* bcc elemental tantalum: optB86b-vdW average volume per atom 18 Å³ per atom; vs measured: volume = 18.06 Å³/atom (diffraction)
* Heusler Cu2NiSn: optB88-vdW average volume per atom 14 Å³ per atom; vs measured: volume = 13.26 Å³/atom (diffraction)
* rhombohedral titanous fluoride (space group R-3c, No. 167): PET-OMat (a learned potential that was trained on PBE), at its own relaxed structure and not DFT's (remark: in space group Pm-3m) average volume per atom 15 Å³ per atom; vs measured: volume = 14.53 Å³/atom (diffraction)
* RuIn3 (space group P42/mnm, No. 136): PBE+D3 average volume per atom 22 Å³ per atom